Calculated properties

Within GGA-PBE, Cu2Sb-type AsFe$_2$ is found to have a mean atomic volume of 13 Å³/atom. In the lab, it shows a volume of 13.10 Å³/atom (diffraction).

Within r2SCAN+U, MnTiF6 (space group R-3) is found to have a mean atomic volume of 14 Å³/atom.

Within r²SCAN, ZrNb3 (space group P4/mmm) is found to have a mean atomic volume of 19 Å³/atom.

Within GGA-PBEsol, CoIr2Zn (space group P-6m2) is found to have a formation energy from the elements of -0.1 eV per atom.

Al$_4$CoFe$_4$W (space group P4/nmm) was studied in r²SCAN, where its theoretical density equals 8.15 g/cc, its energy above the convex hull of competing phases equals 51 meV atom⁻¹, its cohesive energy (E$_{coh}$) equals 4.80 eV per atom and its DOS at the Fermi level equals 0.35 per eV per atom.

CsFe$_4$O$_8$Rb (space group R3) was studied in r²SCAN, where its largest site-resolved magnetic moment equals 3.71 Bohr magnetons, its volume magnetization μ$_{0M}$ equals 0.10 T, its spin polarization ratio at the Fermi energy (absolute value) equals 100 % and its energy advantage of parallel spin alignment over the best alternative arrangement equals -247 meV per magnetic atom.

Within r2SCAN+rVV10, NaRh2GaAs (space group I4mm) is found to have a formation energy from the elements of -0.6 eV per atom.

Within r²SCAN, Br$_6$HgMgRb$_2$ (space group P4/m) is found to have a magnetic moment per atom of 0.0 μB/atom.